Simulation summary

* IrZnF$_7$ in P-1, triclinic: DFT-r2SCAN calculated minimum direct band gap 0.78 eV
* Be$_2$As$_2$O$_7$ in Cm, monoclinic: DFT-HSE06 calculated minimum direct band gap 4.73 eV
* LiTlTe in Pnma: r2SCAN+rVV10 calculated minimum direct band gap 1.71 eV
* SrCeN2 in I41/amd: DFT-HSE06 calculated minimum direct band gap 1.66 eV
* Be$_5$Rb$_2$F$_{12}$ in C222, orthorhombic: r2SCAN+rVV10 calculated minimum direct band gap 7.80 eV
* CuMn$_2$Ge$_2$O$_{10}$H$_4$ in P2$_1$/c, monoclinic: PBE0 calculated minimum direct band gap 4.19 eV, density 4.72 g/cm³
* RhSeCl in P6$_3$mc, hexagonal: DFT-HSE06 calculated minimum direct band gap 2.54 eV
* AlAcCl$_6$ in C2, monoclinic: DFT-HSE06 calculated minimum direct band gap 6.58 eV
* ZnMgAgF$_7$ in P1, triclinic: DFT-HSE06 calculated minimum direct band gap 3.00 eV
* RbCuCl4 in C2/c: DFT-HSE06 calculated minimum direct band gap 1.90 eV
* Fe$_3$NaCs$_2$As$_4$ in Ibam, orthorhombic: DFT-r2SCAN calculated minimum direct band gap 0.45 eV
* CeLa$_2$O$_5$ in Pbam, orthorhombic: DFT-HSE06 calculated minimum direct band gap 3.80 eV
* HgIBr in Pna21: r2SCAN+rVV10 calculated minimum direct band gap 2.07 eV; vs experiment: HgIBr (alloy, Cmc21): band gap = 2.7 eV (approximate absorption edge from UV-vis diffuse reflectance)
* MoV$_2$Cl$_7$ in Cc, monoclinic: r2SCAN+U+rVV10 calculated minimum direct band gap 2.32 eV
* NiHo₂BaO₅ in Immm: DFT-PBE (remark: 4f levels left out) calculated minimum direct band gap 0.96 eV
* Al4SiO2N4 in R3m: DFT-HSE06 calculated minimum direct band gap 3.71 eV
* AuAgF$_4$ in I4/mcm, tetragonal: DFT-HSE06 calculated minimum direct band gap 2.53 eV
* CuRb$_2$P$_3$S$_9$ in P1, triclinic: HSEsol calculated minimum direct band gap 3.43 eV, density 2.47 g/cm³, energy above the convex hull of competing phases 32 meV/atom
* Al$_2$TlTeBr$_5$ in P-1, triclinic: HSEsol calculated minimum direct band gap 4.53 eV, calculated E$_g$ (with SOC) 4.16 eV, density 4.08 g/cm³, energy above the convex hull of competing phases 15 meV/atom
* FeZnCsTe$_3$ in Ama2, orthorhombic: r2SCAN+rVV10 calculated minimum direct band gap 1.03 eV
* Ge$_4$ICl in P3m1, trigonal: r2SCAN+D4 calculated minimum direct band gap 0.18 eV
* RbTl2AlF6 in Fm-3m: DFT-r2SCAN calculated minimum direct band gap 5.02 eV
* CsOH·4H$_2$O in P1, triclinic: DFT-PBE calculated minimum direct band gap 4.40 eV
* CuYBaSe$_3$ in Cmcm, orthorhombic: DFT-HSE06 calculated minimum direct band gap 2.08 eV
* SnAg$_2$BaTe$_4$ in I222, orthorhombic: HSEsol calculated minimum direct band gap 0.11 eV, density 6.15 g/cm³, energy above the convex hull of competing phases 17 meV/atom
* AgTaRb$_2$Po$_4$ in Fddd, orthorhombic: DFT-HSE06 calculated minimum direct band gap 1.84 eV
* Mn$_2$NaSbTe in I4$_1$md, tetragonal: DFT-HSE06 calculated minimum direct band gap 1.94 eV, density 4.41 g/cm³
* Pr$_2$SiO$_4$CN$_2$ in P-1, triclinic: DFT-HSE06 (remark: 4f levels left out) calculated minimum direct band gap 5.14 eV
* LuMoN3 in R3c: DFT-HSE06 calculated minimum direct band gap 2.37 eV
* CaRbAs in P4/nmm, tetragonal: DFT-HSE06 calculated minimum direct band gap 2.32 eV
* CrO3 in Cm: DFT-HSE06 calculated minimum direct band gap 2.23 eV; vs experiment: CrO3 (Ama2): optical gap = 2.0 eV (crystalline)
* TaCsB$_2$O$_6$ in Pmn2$_1$, orthorhombic: DFT-HSE06 calculated minimum direct band gap 5.37 eV, density 4.89 g/cm³